According to LDA+U, Pb2TiSnO6 (lead titanium tin oxide) (space group Pmm2, orthorhombic) (+3.6% shear strain between [010] and [001]) (remark: doubtful) has a hole mass (harmonic mean over directions) of 0.670 m_e. At the GGA-PBEsol level, Ti (space group Im-3m) shows a density of states within about 0.2 eV of the Fermi level of 2.006 states/eV per atom and a mean Fermi velocity of 3.245 10⁵ m/s. At the DFT-LDA level, a 2D form of PbHfSe2Te2 (on the lattice of HfSnSe2Te2) shows a calculated band gap of 0.0 eV. At the LAK level, AlTaO4 (aluminum tantalum oxide) (space group C2/m, monoclinic) shows a calculated band gap of 4.8 eV. According to PBE+D4, Cs2NaAgF6 (cesium sodium silver fluoride) (space group Fm-3m, cubic) has a calculated band gap of 0.0 eV. According to MACE-MPA-0 (machine-learned potential), Pb2BiNbO6 (lead bismuth niobium oxide) (space group P4/mmm, tetragonal) has a volume of 16 Å³ per atom. At the GGA-PBEsol level, the Pd-Zn-Al compound PdZnAl6 (space group Pmmm, orthorhombic) shows a formation energy of -0.2 eV per atom. At the rev-vdW-DF2 level, Mn3GeO4 (space group Cm, monoclinic) shows a magnetic moment of 1.7 μB per atom. According to r2SCAN meta-GGA, rock-salt LaSe (space group Fm-3m) has a density of states within about 0.2 eV of the Fermi level of 0.590 states/eV per atom and a mean Fermi velocity of 7.045 10⁵ m/s. At the SevenNet-l3i5 (machine-learned potential) level, YbMg2SbBi (space group P3m1) (-2.25% uniaxial strain along [0001]) (remark: without LO-TO splitting) shows a highest zone-center phonon of 210 cm⁻¹. At the GGA-PBEsol level, the Pt-Zn-Ga compound Pt3Zn3Ga2 (space group Pmm2, orthorhombic) shows a density of 13.17 g/cm³, a mean distance to the nearest neighbour of 2.635 Å, a lattice constant a of 4.132 Å, a lattice constant b of 5.618 Å, a lattice constant c of 5.002 Å and a mean distance from the Ga site to its first shell of neighbours of 2.736 Å. According to PBE0@PBE, a 2D form of InSe (indium selenide) has a calculated band gap of 2.8 eV. At the SevenNet-l3i5 (machine-learned potential) level, In3Ag5O4 (indium silver oxide) (space group Pm, monoclinic) shows a formation energy of -0.3 eV per atom. At the rev-vdW-DF2 level, MnBi2Te4 (manganese bismuth telluride) (space group R-3m, rhombohedral) (-1.5% biaxial strain in the (0001) plane) shows a largest spin moment on one atom of 4.143 μB, an energy relative to the unstrained cell of 3.067 meV/atom and a mean in-plane stress, positive in tension of -1.022 GPa. Measurements on unstrained MnBi2Te4 (R-3m) find an ordered moment of 4.04 μB (for Mn, 10 K, neutron powder diffraction). According to revTPSS, ordered W0.75Mo0.25Si2 (space group C2/m, monoclinic) (at 10 GPa) has a density of states within about 0.4 eV of the Fermi level of 0.107 states/eV per atom. At the PET-OMat-S (machine-learned potential) level, Cr3Si-type Mo3Si (remark: without LO-TO splitting) shows a highest zone-center phonon of 325 cm⁻¹.